Sc6Ir3Cu2Ag (space group Immm) | r2SCAN | density: 8.732 g/cm³ | mean distance to the nearest neighbour: 2.777 Å | lattice constant a: 4.598 Å | lattice constant b: 6.490 Å | lattice constant c: 13.78 Å | mean distance from Cu to its 8 nearest neighbours: 2.795 Å
AlB2-type VB₂ (space group No. 191) | HISS+SOC | volume: 7.5 Å³ per atom [measured: volume 7.82 Å³/atom (diffraction)]
LiSc₂NbO₆ (space group No. 146), +4.5% biaxial strain parallel to (0001), zero out-of-plane strain | optB88-vdW | calculated smallest direct gap: 3.746 eV
Ca₂MgO₃ (space group No. 164) | PBEsol+D3(BJ) | hole mass (harmonic mean over directions): 0.879 m_e | shear modulus (Hill average): 91.33 GPa | Young's modulus (Hill average): 222.6 GPa | elastic constant C11: 242.7 GPa | elastic constant C12: 76.88 GPa
LaCu2Zn2 (space group I4/mmm) | PBEsol | lowest optical phonon at the zone centre (negative if imaginary): 89.00 cm⁻¹
ordered Zr₁.₅Ti₀.₅Pd (space group No. 38) | PBEsol | volume: 18.5 Å³ per atom
Ga₅P₂AsSb₂ (space group No. 160) | r2SCAN (remark: without LO-TO splitting) | highest zone-center phonon frequency: 360 cm⁻¹
Ca₂CdZnTe₂Se₂ (space group No. 25) | r2SCAN+SOC | volume: 33.7 Å³ per atom
Mn3Pb (space group P63/mmc) | PBEsol+DMFT | largest lasting moment of a d shell in the paramagnet: 3.682 μB | largest instantaneous moment of a d shell: 3.797 μB
La3PAs2 (space group Immm) | PET-OMAD-S (machine-learned potential) (remark: without LO-TO splitting) | highest zone-center phonon frequency: 207 cm⁻¹
MoP (space group No. 194) | PET-OMat-S (machine-learned potential) | volume: 14.5 Å³ per atom [measured: MoP (P-6m2): volume 14.35 Å³/atom (diffraction)]
Ba₂PtAu (space group No. 38), at p = 6 GPa | r2SCAN | volume: 28.1 Å³ per atom
Ni₂InSb (space group No. 187) | TM | density of states within about 0.2 eV of the Fermi level: 0.533 states/eV per atom | mean Fermi velocity: 6.386 10⁵ m/s
CsScTe₂ (space group No. 166) | r2SCAN | calculated smallest direct gap: 1.699 eV
BaTiP2S8 (space group P-3) | PET-OMat-S+D3(BJ) (machine-learned potential) | bulk modulus: 39 GPa
BeAg₂SnO₄ (space group No. 82) | PBEsol | volume: 12.8 Å³ per atom
Rb₄BeAs₂ (space group No. 166) | r2SCAN | mean electron effective mass: 0.29 electron masses
wurtzite MgSe, -1.2% isotropic strain within the (10-10) plane | WC | calculated smallest direct gap: 2.489 eV [measured: unstrained MgSe (zinc blende, F-43m): band gap 4.05 eV (300 K)]
CsRb₂Ir₃Te₆ (space group No. 8) | mBJ | calculated band gap: 1.37 eV
Pd₂AuSn₂ (space group No. 156) | WC | density of states within about 0.2 eV of the Fermi level: 0.330 states/eV per atom
Hg₄SSe₂Te (space group No. 12) | r2SCAN | volume: 24.3 Å³ per atom
Zr3AlC (space group Pm-3m) | r2SCAN | volume: 18.4 Å³ per atom
Cs₃Au₃P₂ (space group No. 166) | r2SCAN | lowest optical phonon at the zone centre (negative if imaginary): 33.99 cm⁻¹ | mean electronic relative permittivity: 6.276 | long-wavelength refractive index (mean over directions): 2.505
Hg₆S₄SeTe (space group No. 156) | PBEsol | volume: 27.3 Å³ per atom